Calculated properties

* Ca3SiO (Imma), +2% biaxial strain in the (001) plane: HSE06@PBE calculated band gap 0.80 eV [experiment: unstrained Ca3SiO (Imma): band gap = 0.87 eV (powder, diffuse reflectance)]
* trigonal ordered In0.5Al0.5N (P3m1), +3% uniaxial strain parallel to [0001]: GGA-PBEsol calculated band gap 0.40 eV [experiment: In0.5Al0.5N (alloy, wurtzite, P63mc): optical gap = 2.56 eV (film, sputtered on sapphire, degenerate n-type 10^20-10^21 cm-3, Burstein-Moss shifted)]
* GaAl4As5 (R3m): r²SCAN calculated band gap 1.57 eV
* cubic GaP (Fm-3m), keeping the InP lattice: PBEsol+D3 calculated band gap 0.00 eV [experiment: unstrained GaP (phase not stated): band gap = 2.26 eV (indirect, approximate)]